Calculated properties

| Formula | Space group | System | Method | Second-order elastic constant C33 [GPa] | Second-order elastic constant C44 [GPa] | Second-order elastic constant C66 [GPa] | expt. |
|---|---|---|---|---|---|---|---|
| CdSb | Pbca | - | RPBE | 55.4 | 13.0 | 17.1 | - |
| A15 V₃Si | Pm3̄n | - | AM05 | 252 | 78.3 | 78.3 | C44 = 80.99 GPa (A15, single crystal, 298 K) |
| rock-salt CrN | Fm-3m | - | r2SCAN+D3 | 630 | 161 | 161 | - |
| Li2O | Fm-3m | - | HSE | 220 | 62.7 | 62.7 | C44 = 67 GPa |
| AlB2-type ScB₂ | - | - | GGA-PBE | 373 | 183 | 224 | - |
| AlB2-type TiB₂ | P6/mmm | - | HSEsol | 510 | 292 | 326 | C33 = 440 GPa (single crystal), C44 = 260 GPa (single crystal, dynamic resonance), C66 = 302.7 GPa (resonant ultrasound spectroscopy) |
| NbFeSb | F4̄3m | - | OFR2 | 338 | 71.6 | 71.6 | - |
| ZnO | - | - | rVV10 | 205 | 35.4 | 39.1 | C33 = 211 GPa, C44 = 42.5 GPa (hexagonal, single crystal, 293 K), C66 = 40 GPa (single crystal, Brillouin scattering) |
| B1 LiH | - | - | BEEF-vdW | 77.6 | 50.7 | 50.7 | C44 = 42.4 GPa (single crystal, ultrasonic sound velocity) |
| L12 FeNi3 | Pm-3m | - | r²SCAN | 294 | 147 | 147 | C44 = 124 GPa (298 K) |
| Ca(OH)2 | P-3m1 | - | RPBE | 4.2 | 3.8 | 28.3 | C33 = 32.6 GPa (portlandite), C44 = 12 GPa (portlandite, single crystal, Brillouin spectroscopy), C66 = 31.55 GPa (portlandite) |
| L12 ScAl₃ | - | - | vdW-DF3-opt2 | 185 | 70.8 | 70.8 | - |
| chalcopyrite ZnGeP₂ | - | - | BEEF-vdW | 116 | 62.1 | 61.2 | - |
| orthorhombic Ni₂Si | - | - | HSE06+D3 | 418 | 79.7 | 104 | - |
| hexagonal CdSe | - | - | B3LYP | 76.1 | 14.4 | 16.1 | C33 = 84.3 GPa, C44 = 13 GPa, C66 = 14.3 GPa |
| β-brass (CuZn) | Pm-3m | - | RPBE | 108 | 79.4 | 79.4 | C44 = 82.4 GPa (bcc, single crystal, ordered) |
| BeAl2O4 | Pnma | - | vdW-DF2 | 474 | 130 | 117 | - |
| monticellite (CaMgSiO4) | Pnma | - | HSE | 228 | 61.8 | 52.4 | - |
| phenacite (Be₂SiO₄) | - | - | r²SCAN | 403 | 91.6 | 96.8 | C33 = 391 GPa (phenacite, single crystal, 298 K), C44 = 91.4 GPa (phenacite, single crystal, 298 K) |
| Ca₄GdO(BO₃)₃ | Cm | - | rev-vdW-DF2 | 160 | 27.5 | 50.6 | - |
| rock-salt BaS | - | - | SCAN | 101 | 18.8 | 18.8 | - |
| rock-salt SmS | Fm3̄m | 4f electrons treated as valence | DFT-LDA | 201 | 32.6 | 32.6 | C44 = 25 GPa (cubic) |
| TbPO4 | I41/amd | - | RPBE | 330 | 61.7 | 17.1 | - |
| AlB2-type TaB2 | P6/mmm | - | r2SCANh | 488 | 227 | 250 | - |
| NaCl-type YbS | - | - | GGA-PBEsol | 196 | 41.2 | 41.2 | - |
| LiGaO2 | Pna21 | - | r2SCAN+rVV10 | 165 | 52.7 | 53.0 | - |
| Zr3Al | Pm-3m | - | optB88-vdW | 150 | 72.4 | 72.4 | - |
| half-Heusler GdPdBi | - | - | HSE | 138 | 43.1 | 43.1 | - |
| scheelite-type PbWO4 | I41/a | - | BEEF-vdW | 81.3 | 22.4 | 32.9 | - |
| β-PbF₂ | - | - | BLYP | 98.4 | 19.4 | 19.4 | C44 = 24.54 GPa (cubic, single crystal, 300 K) |
| spinel FeCr₂O₄ | - | - | PBE0 | 258 | 91.1 | 91.1 | C44 = 116.7 GPa (chromite, single crystal, 298 K) |
| jadarite NaLiHSiB₃O₈ | - | - | GGA-PBEsol | 124 | 34.1 | 29.3 | - |